First-principles data

[PBEsol] CrCuHgZn (P4mm), at p = 8 GPa: magnetic moment per atom = 0.8 μB/atom
[PBE+D3(BJ)] ordered Li3SeCl0.5I0.5 (P4/mmm) (remark: without LO-TO splitting): highest phonon wavenumber at q = 0 (without LO–TO splitting) = 587 cm^-1
[PBE] GeTe3O (Cm) (remark: doubtful: it includes the strain energy of another functional's geometry): E_form = -0.2 eV per atom
[LDA] ZrTe2, freestanding sheet, under an in-plane biaxial strain of +3%: strain energy E_s = 11.68 meV atom⁻¹, average in-plane stress (tensile positive) = 1.220 N/m
[LDA] SnPbSeTe (P21/m), +2.4% (100) biaxial strain (remark: doubtful): strain energy E_s = 9.500 meV atom⁻¹
[PBE] Cd2HfZrO6 (P4/mmm), at 10 GPa: average volume per atom = 13 A^3/atom
[PBEsol] Ti2NbTa2C5 (R3m), uniaxially strained by -2% along [0001]: mean lateral strain ε_lat = 0.492 %
[PBEsol] Pb2HfSnO6 (I4/m), +1.6% (100) biaxial strain: cell length c = 8.387 Å, mass density = 9.729 g cm⁻³, average nearest-neighbor distance ⟨d_NN⟩ = 2.187 Å, minimum distance from Pb to its nearest neighbors = 2.654 Å, distance from lead to the furthest atom in its first coordination sphere = 3.207 Å, strain along the (100) plane normal = -1.406 %
[PBEsol] Pt2Au (P-3m1): average volume per atom = 16 A^3/atom
[PBEsol] Mn2FeNi3 (Pmmm), uniaxially strained by -1% along [100]: magnetic moment per atom = 1.0 μB/atom
[HSE06@PBE] double perovskite MgBa2TeO6, at the lattice parameters of MgPb2TeO6: calculated bandgap = 3.9 eV
[PBE] La4Se3S2O2 (Amm2), at 0.5 GPa: calculated smallest valence-to-conduction band gap at the same k-point = 1.041 eV
[SevenNet-0 (machine-learned potential)] AlNbO4 (Imm2): average volume per atom = 17 A^3/atom
[PBEsol] LiLa2TaO6 (P21/c), -1% biaxial strain in the (001) plane: unit-cell parameter a = 5.529 Å, unit-cell edge length b = 5.701 Å, cell length c = 9.677 Å, mass density = 7.416 g cm⁻³, average nearest-neighbor distance ⟨d_NN⟩ = 2.075 Å, minimum distance from O to its nearest neighbors = 1.981 Å; vs measured: LiLa2TaO6 (P21/c): a = 5.621, b = 5.776 Å (powder X-ray diffraction, on the paper's own axes)
[r²SCAN+D3(BJ)] 1T-ZrSe2: mass density = 5.403 g cm⁻³, average nearest-neighbor distance ⟨d_NN⟩ = 2.689 Å, unit-cell parameter a = 3.786 Å, cell length c = 6.170 Å, minimum pair distance r_min around Zr sites = 2.689 Å; vs measured: density = 5.48 g/cm³ (hexagonal), a = 3.774, c = 6.131 Å (hexagonal, single crystal)
[PET-OMAD-S (machine-learned potential)] ordered Mg0.25Zn0.75O (I-42m), +1.5% (001) biaxial strain: strain energy E_s = 1.662 meV atom⁻¹, average in-plane stress (tensile positive) = 1.450 GPa